Experiment gives unstrained Cu2FeSnSe4 (tetragonal, I-42m) a = 5.694 Å and a density of 5.6 g/cm³. DFT-PBEsol predicts that stannite-type CFTSe ((001) plane strained biaxially by +1%) has a unit cell dimension a of 5.721 angstrom, a cell length c of 10.93 angstrom, a D$_{calc}$ of 5.734 g/cm³, a mean nearest-neighbor separation of 2.406 angstrom, a shortest Se–X distance (X in the first shell) of 2.364 angstrom and a maximum first-shell bond length around selenium of 2.648 angstrom.

DFT-PBEsol gives LiAg$_{2}$Al$_{2}$ intermetallic (No. 129) a unit cell dimension a of 3.865 angstrom, a cell length c of 12.36 angstrom, a D$_{calc}$ of 4.976 g/cm³ and a mean nearest-neighbor separation of 2.652 angstrom.

Experiment gives Au1 I1 Te1 (P21/c) a = 7.313, b = 7.624, c = 7.255 Å (crystal structure determination, on the paper's own axes). PBE+D3(BJ) gives Au1 I1 Te1 (No. 14) a unit cell dimension a of 7.042 angstrom, a length of lattice vector b of 7.549 angstrom, a cell length c of 7.422 angstrom, a D$_{calc}$ of 7.891 g/cm³, a mean nearest-neighbor separation of 2.679 angstrom and an angle between the a and c axes of the conventional cell of 105.6 degrees.

DFT-PBEsol predicts that the magnesium bismuth niobium nitride Mg$_{2}$BiNbN$_{4}$ (No. 119) has a unit cell dimension a of 4.511 angstrom, a cell length c of 9.385 angstrom, a D$_{calc}$ of 7.069 g/cm³ and a mean nearest-neighbor separation of 2.198 angstrom.

Experiment gives unstrained HfSiSe (tetragonal, P4/nmm) a = 3.63, c = 8.32 Å and a density of 8.65 g/cm³ (X-ray density). DFT-PBEsol predicts that HfSiSe (hafnium silicon selenide) (No. 129) ((001) plane strained biaxially by -1%) has a unit cell dimension a of 3.552 angstrom, a cell length c of 8.282 angstrom, a D$_{calc}$ of 9.076 g/cm³, a mean nearest-neighbor separation of 2.649 angstrom, a shortest Se–X distance (X in the first shell) of 2.717 angstrom and a maximum first-shell bond length around selenium of 3.191 angstrom.

DFT-PBEsol predicts that the tungsten molybdenum oxide WMoO$_{6}$ (No. 129) ((001) plane strained biaxially by +3%) has a unit cell dimension a of 5.461 angstrom, a cell length c of 7.763 angstrom, a D$_{calc}$ of 5.390 g/cm³, a mean nearest-neighbor separation of 1.848 angstrom, a shortest O–X distance (X in the first shell) of 1.749 angstrom and a maximum first-shell bond length around oxygen of 1.943 angstrom.

DFT-PBEsol predicts that PtAgCuIn (Pmmm) has a unit cell dimension a of 3.909 angstrom, a length of lattice vector b of 3.933 angstrom, a cell length c of 4.095 angstrom, a D$_{calc}$ of 12.70 g/cm³ and a mean nearest-neighbor separation of 2.772 angstrom.

DFT-PBEsol gives the indium lithium fluoride InLi$_{2}$F$_{3}$ (No. 71) (at p = 4.5 GPa) a unit cell dimension a of 2.861 angstrom, a length of lattice vector b of 4.814 angstrom, a cell length c of 9.890 angstrom, a D$_{calc}$ of 4.527 g/cm³, a mean nearest-neighbor separation of 1.972 angstrom and a mean distance between the indium site and the 6 closest atoms of 2.548 angstrom.

DFT-PBEsol predicts that the cobalt nickel silicide Co$_{4}$NiSi$_{10}$ (No. 87) has a unit cell dimension a of 8.407 angstrom, a cell length c of 5.327 angstrom, a D$_{calc}$ of 5.075 g/cm³, a mean nearest-neighbor separation of 2.298 angstrom, a shortest Ni–X distance (X in the first shell) of 2.324 angstrom and a maximum first-shell bond length around nickel of 2.324 angstrom.

DFT (r2SCAN) predicts that PbSb (P4/mmm) has a unit cell dimension a of 3.129 angstrom, a cell length c of 6.411 angstrom, a D$_{calc}$ of 8.700 g/cm³ and a mean nearest-neighbor separation of 3.129 angstrom.

DFT-PBE gives Mg4 Se1 Te3 (No. 156) ((0001) plane strained biaxially by +1.5%) a unit cell dimension a of 4.589 angstrom, a cell length c of 14.49 angstrom, a D$_{calc}$ of 3.513 g/cm³, a mean nearest-neighbor separation of 2.743 angstrom, a shortest Se–X distance (X in the first shell) of 2.589 angstrom and a maximum first-shell bond length around selenium of 2.719 angstrom.

DFT-PBEsol predicts that Mg2SnZnO4 (I4mm) (at 6 GPa) has a unit cell dimension a of 3.032 angstrom, a cell length c of 19.16 angstrom, a D$_{calc}$ of 5.596 g/cm³, a mean nearest-neighbor separation of 2.054 angstrom, a shortest Zn–X distance (X in the first shell) of 1.963 angstrom and a maximum first-shell bond length around zinc of 2.152 angstrom.